Computed values

Calculations on RuIrNi3Al5 [Cm] with HSE yield a mean atomic volume of 13 Å³ per atom.
Calculations on C₁₂H₁₀Cl₂CdN₂O₄ [P-1] with LDA (remark: doubtful) yield a hole effective mass (harmonic mean over directions) of 1.749 mₑ.
With SevenNet-l3i5+D3(BJ) (machine-learned potential), we obtain for Br3F [Cmc21] a mean atomic volume of 26 Å³ per atom.
With r²SCAN, we obtain for SrTaNO₂ [Ima2] a mean atomic volume of 13 Å³ per atom.
Calculations on ZrPd [P4/nmm] with MS-PBEl yield a mean atomic volume of 19 Å³ per atom.
With optB88-vdW, we obtain for Hf₃Mn₂Pd [P4/mmm] (+2% biaxial strain in the (110) plane) a density of states within about 0.2 eV of the Fermi energy of 0.522 states/eV per atom.
Calculations on FeOI [P2/c] with HSE yield a maximum local spin moment of 4.040 μ_B.
Calculations on Lu2NiO4 [Fmmm] with r2SCAN+rVV10 yield a calculated bandgap of 1.4 eV.
With GGA-PBEsol, we obtain for RbAmO2F2 [R-3m] (+2.25% biaxial strain in the (11-20) plane, other dimensions held) a mean nearest-neighbour distance of 2.221 angstrom, a minimum first-shell distance around Rb of 2.906 angstrom and a distance from rubidium to the furthest atom in its first coordination sphere of 3.144 angstrom.
With r²SCAN, we obtain for NbRh₃B [Pm-3m] a K0 of 252 GPa.
With PET-MAD-S 1.6 (machine-learned potential), we obtain for Y₂Pt [Pnma] (-2% biaxial strain in the (100) plane) an E(ε) − E(0) of 6.968 meV atom⁻¹ and a direction-averaged in-plane stress σip (positive for tension) of -2.279 GPa.
Calculations on Ca3SbBrCl2 [P4/mmm] with r²SCAN yield an elastic stiffness c13 of 11.10 GPa, an elastic stiffness c33 of 84.62 GPa, an elastic stiffness c44 of 16.90 GPa, an isotropic Poisson ratio (VRH) of 0.230, a longitudinal wave speed cL in a polycrystal of 4.645 km/s and a transverse sound velocity vt of the polycrystalline aggregate of 2.752 km/s.
With r²SCAN, we obtain for SrTe3 [P-421m] a calculated direct gap Eg,dir of 1.163 eV.
Calculations on Zr₃GeO₈ [I-42m] with SCAN+rVV10 yield a calculated bandgap of 4.6 eV.
With r²SCAN, we obtain for FeAs [I4₁md] a mean atomic volume of 15 Å³ per atom. Measurements on FeAs (Pnma) find a volume of 13.81 Å³/atom (diffraction).
With PET-MAD-S 1.6 (machine-learned potential), we obtain for Ga2AlAs2P [Imm2] (remark: without LO-TO splitting) a highest phonon wavenumber at q = 0 (without LO–TO splitting) of 408 cm⁻¹.
Calculations on LuSiO [R-3m] with PBE0-1/3 yield a lowest photon energy hν with α ≥ 10 μm⁻¹ of 3.332 eV, a reflectivity at 589 nm of 24.94 %, an index of refraction at 589 nm of 2.995, a k (589 nm) of 0.000, an index of refraction at 193 nm of 2.534 and a k (193 nm) of 2.526.
With LDA, we obtain for WAl8 [I4/mmm] (+2% biaxial strain in the (001) plane, other dimensions held) a density of states within about 0.2 eV of the Fermi energy of 0.486 states/eV per atom, an E(ε) − E(0) of 8.961 meV atom⁻¹ and a direction-averaged in-plane stress σip (positive for tension) of 4.373 GPa.
Calculations on C₄H₆AuF₆N₂P [Pa-3] (+2% uniaxial strain along [110]) with rVV10 yield a σ (uniaxial, tension positive) of 0.342 GPa.
With GGA-PBEsol, we obtain for ZrNbNi₁₂Sb₂ [I4/mmm] a K0 of 199 GPa.
Calculations on ordered CdSe₀.₅Te₀.₅ [P-4m2] with GGA-PBEsol yield a ρ of 5.749 g/cc, a mean nearest-neighbour distance of 2.695 angstrom, a length of lattice vector a of 4.456 angstrom, a lattice parameter c of 6.275 angstrom and a mean bond length between the Cd site and its 4 nearest neighbours of 2.726 angstrom.
With r²SCAN, we obtain for Pd₂AgSn [P4/mmm] (on the lattice of Pd2CuSn) a calculated bandgap of 0.0 eV.
With HSE, we obtain for YPt₂NiGa₄ [R-3m] a density of states within about 0.2 eV of the Fermi energy of 0.315 states/eV per atom.
With LDA, we obtain for AgZnGaS₃ [Cm] (-1% biaxial strain in the (001) plane) an average electron effective mass of 0.13 mₑ.